Simulation summary

As<sub>2</sub>CCa<sub>3</sub>Hf (space group P-6m2) by MACE-MPA-0 (machine-learned potential) => V/N 25.1 Å^3/atom
B1 PbSe, ε<sub>biax</sub> = +0.8% in the (001) plane by r²SCAN => V/N 29.9 Å^3/atom; vs observed: unstrained PbSe (Fm-3m): volume 28.71 Å³/atom (diffraction)
cubic SrZrO3 (space group Pm-3m) by PBE => V/N 14.4 Å^3/atom; vs observed: SrZrO3 (Pnma): volume 13.79 Å³/atom (diffraction)
ordered In<sub>0.25</sub>Ga<sub>0.75</sub>Te (space group P3m1) by PBE+D3(BJ) => V/N 31.0 Å^3/atom
In<sub>8</sub>Mn<sub>4</sub>Zr (space group I4/mmm) by PBE => V/N 20.2 Å^3/atom
ordered W<sub>0.5</sub>Mo<sub>0.5</sub>Se<sub>2</sub> (space group P-3m1), ε<sub>biax</sub> = +3% in the (0001) plane by GFN1-xTB (tight binding) => V/N 20.3 Å^3/atom
ScInAlN3 (space group I4mm), -1% uniaxial strain along [110] by PBEsol => V/N 10.8 Å^3/atom
PbS<sub>3</sub>Ti (space group R3m), +1% strain applied along the [11-20] axis by rev-vdW-DF2 => V/N 22.2 Å^3/atom